Computed values

| Formula | Space group | System | Functional | Remark | Result | lab value |
|---|---|---|---|---|---|---|
| Be5BO5N | P3m1 | - | AFQMC on cohesion (against r²SCAN) | - | ΔE_coh (AFQMC − DFT) -0.11 eV atom⁻¹ | - |
| FeBiO3 | Pm | - | HSE06 | - | largest atomic magnetic moment 3.78 μB; magnetic polarization J 0.00 T; min(E_non-FM) − EFM -131 meV per magnetic atom | FeBiO3 (R3c): saturation magnetisation 0.03213 T (298 K, weak ferromagnetism of thin film, fields up to 10 kOe, VSM); FeBiO3 (R3c): ordered moment 3.9 μB (for Fe, give or take 0.2, including the spin that spreads onto neighbouring oxygen, at 5 K, by inelastic neutron scattering, on a single crystal) |
| Co7Ge3 | C2/m | (31-1) face | r²SCAN | - | surface energy 1.67 J/m^2 | - |
| ZnFeZr2 | Fm-3m | - | r²SCAN | - | crystallographic density Dx 7.13 g/cm3; energy relative to competing phases 90 meV/atom; cohesive energy 4.53 eV atom⁻¹; Fermi-level density of states 0.53 per eV per atom | - |
| γ′-Fe4N | Pm-3m | - | r²SCAN | - | E_f -0.06 eV atom⁻¹ | formation enthalpy -10.7 kJ/mol, or -0.0222 eV/atom (298 K) |
| InBiBa2O6 | Fm-3m | - | r²SCAN | - | crystallographic density Dx 7.61 g/cm3; energy relative to competing phases -29 meV/atom; cohesive energy 4.72 eV atom⁻¹ | - |
| Zr2YTe3 | P-6m2 | - | r²SCAN+rVV10 | - | energy relative to competing phases 54 meV/atom; Fermi-level density of states 0.30 per eV per atom | - |
| HfNiLa2O6 | P21/c | - | r²SCAN+U+rVV10 | - | net magnetization 0.00 μB/atom | - |
| InYN2 | R3m | - | r²SCAN | - | crystallographic density Dx 6.30 g/cm3; energy relative to competing phases 69 meV/atom; cohesive energy 4.99 eV atom⁻¹; Fermi-level density of states 0.17 per eV per atom | - |
| ZnO | P42/mcm | - | r²SCAN | - | E_f -1.22 eV atom⁻¹ | ZnO (P63mc): formation enthalpy -348.28 kJ/mol (298.15 K) |
| In5ScS4 | P2/m | - | r²SCAN+rVV10 | - | net magnetization 0.00 μB/atom | - |
| NiY2KO4 | C2/m | - | r²SCAN+U | - | largest atomic magnetic moment 0.94 μB; magnetic polarization J 0.00 T; min(E_non-FM) − EFM -3.4 meV per magnetic atom | - |
| WAlN3 | R-3 | - | HSE06 | - | calculated VBM–CBM gap 2.55 eV | - |
| Sr2FeH6 | Fm-3m | - | r²SCAN | - | H2 release energy 1.26 eV per molecule; relative mass loss Δm/m0 for the first H2 release step 0.85 % | - |
| Hg2Ag2GeO5 | P-4 | - | r²SCAN+rVV10 | - | E_f -0.77 eV atom⁻¹ | - |
| Cs2IF | P4/nmm | (001) face | r²SCAN | - | surface energy 0.07 J/m^2 | - |
| Ti3O5 | Cmc21 | - | r²SCAN+U | - | largest atomic magnetic moment 0.64 μB; magnetic polarization J 0.00 T; min(E_non-FM) − EFM -9.5 meV per magnetic atom | - |
| Pd2CuRb2S4 | Pm | - | r²SCAN+rVV10 | - | E_f -0.78 eV atom⁻¹ | - |
| FeCr2P3 | P21/c | - | r²SCAN | - | E_f -0.48 eV atom⁻¹ | - |
| orthorhombic CaF2 | - | - | r²SCAN | - | net magnetization 0.00 μB/atom | - |
| BiInNb3 | P-6m2 | - | r²SCAN+rVV10 | - | volume per atom 22.3 Å³ per atom | - |
| CoErO3 | Pnma | (112) face, spin-unpolarized | r²SCAN+rVV10 | 4f levels left out | ionisation energy 5.74 eV | - |
| AuMg | P42/mmc | - | r²SCAN | - | calculated VBM–CBM gap 0.00 eV | - |
| SrNaCsSi4 | P213 | - | HSE06 | - | calculated minimum direct band gap 2.24 eV; calculated band-gap energy (incl. SOC) 2.19 eV | - |